formula, space group, system, theory, remark, result, measured
Co2Ni2SiGe, P3m1, -, PBEsol, -, mean density of states in a window of roughly ±0.2 eV centred on E_F 0.750 states/eV per atom; spin polarisation in the vicinity of the Fermi level -7.07 %; highest spin magnetic moment among all atomic sites 0.090 μB, -
AlInO3, Cm, "uniaxial ε_[001] = -2.25%, ε_⊥ = 0", PW91, -, calculated E_g^dir 1.780 eV, -
Ge3Sn2Se2Te3, I4mm, under 2 GPa pressure, PBE, -, atomic volume 27 A^3/atom, -
AlTi3C2 MAX phase, -, -1.5% axial strain in the [0001] direction, PET-MAD-S 1.6 (machine-learned potential), -, atomic volume 13 A^3/atom, -
BaSrCuO3, Imm2, -, r2SCAN, -, mean density of states in a window of roughly ±0.2 eV centred on E_F 0.111 states/eV per atom, -
AlGa2N3, Cm, -, PET-OMat-S (machine-learned potential), -, atomic volume 11 A^3/atom, -
Al2GaInP4, Pm, -, r2SCAN, -, mean distance between the phosphorus site and the 4 closest atoms 2.414 angstrom, -
BiBaO2Cl, Cmcm, ε_biax = -1% in the (001) plane, LDA, -, largest O–ligand distance in the first coordination shell 2.175 angstrom; lattice strain perpendicular to the (001) planes 0.457 %, -
SnCs2ICl5, I4mm, "+3% equibiaxial strain in (100), other strain components zero", HSE06@PBE, -, calculated energy band gap 2.8 eV, -
wurtzite GaSb, P63mc, -, PET-MAD-S 1.6+D3(BJ) (machine-learned potential), -, K_0 52 GPa, "GaSb (zincblende, F-43m): bulk modulus 56.3 GPa"
Zr2LaKO6, P4/mmm, under 5 GPa pressure, PBE0@PBE, -, calculated E_g^dir 5.858 eV, -
NaOH, R3m, +2.25% shear strain between [0001] and [11-20], GW (G0W0 from PBEsol), -, calculated E_g^dir 6.362 eV, -
paraelectric LiNbO3, R-3c, -, GLLB-SC, -, calculated E_g^dir 5.027 eV, LiNbO3 (R3c): smallest direct gap 4.12 eV (optical absorption)
KRuO4, I41/a, -, AM05, -, formation enthalpy -1.1 eV per atom, -
TiHf2ZrS8, C222, -, PBE, -, calculated E_g^dir 0.180 eV, -
In2AuSb3, P-3m1, -, PBEsol, -, formation enthalpy 0.0 eV per atom, -
W3MoSe8, Imm2, -, PBE, -, calculated energy band gap 0.8 eV, -
Pb4SnTe5, C2/m, -, PBEsol, -, formation enthalpy -0.4 eV per atom, -
ReW2NbS8, Pmm2, -, GFN1-xTB (tight binding), doubtful: it relaxed to a cell whose proportions differ from the given one's by over 8%, atomic volume 16 A^3/atom, -
Mn2EuSb2, P3m1, under 6 GPa pressure, r2SCAN, -, magnetic moment 1.4 Bohr magnetons per atom, -
Li2SiO3, Cmc21, -, MACE-MPA-0 (machine-learned potential), -, atomic volume 10 A^3/atom, "volume 9.83 Å³/atom (298 K, diffraction)"
GaInY6N8, C2/m, -, PBE, -, calculated density 6.199 g/cm^3; mean nearest-neighbour distance 2.379 angstrom; unit-cell parameter a 21.91 angstrom; b-axis lattice constant 3.431 angstrom; c 5.939 angstrom; angle β between the conventional lattice vectors a and c 95.13 °, -
GeSiC2, P-6m2, -, rev-vdW-DF2, -, formation enthalpy 0.6 eV per atom, -
BiAsS3, -, sheet, HSE06@PBE, -, IP 6.2 eV, -